Calculated properties

* VO2 (P63/mmc): r2SCAN+U largest atomic magnetic moment 0.83 Bohr magnetons, saturation magnetic polarisation J_s 0.14 T, magnitude of the spin polarisation of the Fermi-level density of states 100 %, magnetic energy difference ΔE = E_other − E_FM (lowest-energy other order) 47 meV per magnetic atom
* Au1 Cl6 Fe1 Rb2 (C2/m): r2SCAN+U+rVV10 largest atomic magnetic moment 3.95 Bohr magnetons, saturation magnetic polarisation J_s 0.00 T, magnetic energy difference ΔE = E_other − E_FM (lowest-energy other order) -45 meV per magnetic atom
* NaNpO2(CO3) (Pmn21): r2SCAN (remark: the magnetic order is undecided) largest atomic magnetic moment 1.56 Bohr magnetons, saturation magnetic polarisation J_s 0.21 T, magnetic energy difference ΔE = E_other − E_FM (lowest-energy other order) 0.0 meV per magnetic atom
* In1 Mn1 O3 (Pnma): PBE largest atomic magnetic moment 3.29 Bohr magnetons, saturation magnetic polarisation J_s 0.84 T, magnitude of the spin polarisation of the Fermi-level density of states 92 %, magnetic energy difference ΔE = E_other − E_FM (lowest-energy other order) 5 meV per magnetic atom [expt.: In1 Mn1 O3 (hexagonal manganite, P63cm): ordered moment = 3.25 μB (for Mn, 1.5 K, neutron powder diffraction)]
* Mn1 Ni6 V1 (P4/mmm): r2SCAN+rVV10 largest atomic magnetic moment 3.67 Bohr magnetons, saturation magnetic polarisation J_s 0.69 T, magnitude of the spin polarisation of the Fermi-level density of states 35 %, magnetic energy difference ΔE = E_other − E_FM (lowest-energy other order) 86.4 meV per magnetic atom
* orthorhombic CoTe2 (Pnnm): PBE largest atomic magnetic moment 0.37 Bohr magnetons, saturation magnetic polarisation J_s 0.07 T, magnitude of the spin polarisation of the Fermi-level density of states 12 %, magnetic energy difference ΔE = E_other − E_FM (lowest-energy other order) 3 meV per magnetic atom
* O4 Re1 Ru1 (I4₁md): r2SCAN largest atomic magnetic moment 0.32 Bohr magnetons, saturation magnetic polarisation J_s 0.00 T, magnitude of the spin polarisation of the Fermi-level density of states 0.0 %, magnetic energy difference ΔE = E_other − E_FM (lowest-energy other order) -6.7 meV per magnetic atom
* Ge3 Li4 Ru5 (P3m1): r2SCAN (remark: the magnetic order is undecided) largest atomic magnetic moment 0.59 Bohr magnetons, saturation magnetic polarisation J_s 0.00 T, magnitude of the spin polarisation of the Fermi-level density of states 0.0 %, magnetic energy difference ΔE = E_other − E_FM (lowest-energy other order) -1 meV per magnetic atom
* Heusler Co₂TaGa: r2SCAN largest atomic magnetic moment 1.16 Bohr magnetons, saturation magnetic polarisation J_s 0.45 T, magnitude of the spin polarisation of the Fermi-level density of states 100 %, magnetic energy difference ΔE = E_other − E_FM (lowest-energy other order) 127 meV per magnetic atom
* Cd3 Mn1 Te4 (Pmn2₁): r2SCAN+rVV10 largest atomic magnetic moment 4.38 Bohr magnetons, saturation magnetic polarisation J_s 0.00 T, magnetic energy difference ΔE = E_other − E_FM (lowest-energy other order) -6 meV per magnetic atom
* Bi3 Fe3 O12 Sr2 (P1): r2SCAN largest atomic magnetic moment 3.81 Bohr magnetons, saturation magnetic polarisation J_s 0.23 T, magnetic energy difference ΔE = E_other − E_FM (lowest-energy other order) -186 meV per magnetic atom
* Np3Co2Si4 (C2/m): r2SCAN largest atomic magnetic moment 3.67 Bohr magnetons, saturation magnetic polarisation J_s 0.00 T, magnitude of the spin polarisation of the Fermi-level density of states 0.0 %, magnetic energy difference ΔE = E_other − E_FM (lowest-energy other order) -65 meV per magnetic atom
* Cu2 F6 K1 Rb1 (I422): r2SCAN largest atomic magnetic moment 0.72 Bohr magnetons, saturation magnetic polarisation J_s 0.00 T, magnetic energy difference ΔE = E_other − E_FM (lowest-energy other order) -55 meV per magnetic atom
* AuVS2 (R3m): r2SCAN largest atomic magnetic moment 1.50 Bohr magnetons, saturation magnetic polarisation J_s 0.00 T, magnitude of the spin polarisation of the Fermi-level density of states 0.0 %, magnetic energy difference ΔE = E_other − E_FM (lowest-energy other order) -144 meV per magnetic atom
* F1 K1 O5 Os2 (I4₁md): r2SCAN+rVV10 largest atomic magnetic moment 0.92 Bohr magnetons, saturation magnetic polarisation J_s 0.00 T, magnetic energy difference ΔE = E_other − E_FM (lowest-energy other order) -131 meV per magnetic atom
* Li4Cr3MoO8 (R-3m): HSE06 largest atomic magnetic moment 2.44 Bohr magnetons, saturation magnetic polarisation J_s 0.00 T